First-principles data

We ran PBEsol on LiFePO4 [Pnma] (-1% biaxial strain in the (001) plane) (remark: not the ground state) and found that its magnetic moment per atom is 0.57 μB per atom. Experiment gives unstrained LiFePO4 (orthorhombic olivine, Pnma) a saturation moment per atom of 0.6286 μB (single crystal, in a saturating field, 5 K, pulsed-field magnetization).
We ran HSE06 on monoclinic FePS3 [C2/m] (remark: not the ground state) and found that its magnetic moment per atom is 0.00 μB per atom.
When rhombohedral HfBi2NiO6 [R3] is calculated with PBEsol+U, the magnetic moment per atom is 0.20 μB per atom.
We ran PBE on CdCoO3 [P4/mmm] (at 8 GPa) and found that its magnetic moment per atom is 0.44 μB per atom.
We ran HSEsol on tetragonal CoCdO2 [P-4m2] (remark: not the ground state) and found that its magnetic moment per atom is 0.75 μB per atom.
We ran PBE on tetragonal Ni4Mn4NbAs4 [I4/m] and found that its magnetic moment per atom is 0.99 μB per atom.
We ran PBE on tetragonal CoAgO2 [P4/mmm] (P = 16 GPa) (remark: not the ground state) and found that its magnetic moment per atom is 0.75 μB per atom.
We ran PW91 on a sheet of VHfS2Se2 (+2% uniaxial strain along a shortest lattice vector) and found that its magnetic moment per atom is 0.18 μB per atom.
When tetragonal Ni2FeMn [P4/mmm] is calculated with PBEsol, the magnetic moment per atom is 1.87 μB per atom.
When trigonal CoFeSi [P-3m1] ((0001)-plane biaxial strain: -1.2%) is calculated with PBE, the magnetic moment per atom is 0.95 μB per atom.
We ran PBEsol on tetragonal VCuLa2O6 [P4/mmm] and found that its magnetic moment per atom is 0.08 μB per atom.
When trigonal PdCo3 [P-3m1] (-3% uniaxial strain parallel to [0001]) is calculated with PBEsol, the magnetic moment per atom is 1.33 μB per atom.
When rock-salt CoO is calculated with PBEsol (remark: not the ground state), the magnetic moment per atom is 1.46 μB per atom.
We ran PBE on monoclinic NiPtCo2 [C2/m] ((001) in-plane biaxial strain of +3.6%, no out-of-plane cell relaxation) and found that its magnetic moment per atom is 1.14 μB per atom.
When trigonal VZrHf2Se8 [P-3m1] ((0001) in-plane biaxial strain of +2%, no out-of-plane cell relaxation) is calculated with PBE+D3(BJ), the magnetic moment per atom is 0.09 μB per atom.
When tetragonal LiPt2Fe [P4/mmm] (lattice fixed to that of FePt2Ni) is calculated with rSCAN, the magnetic moment per atom is 0.95 μB per atom.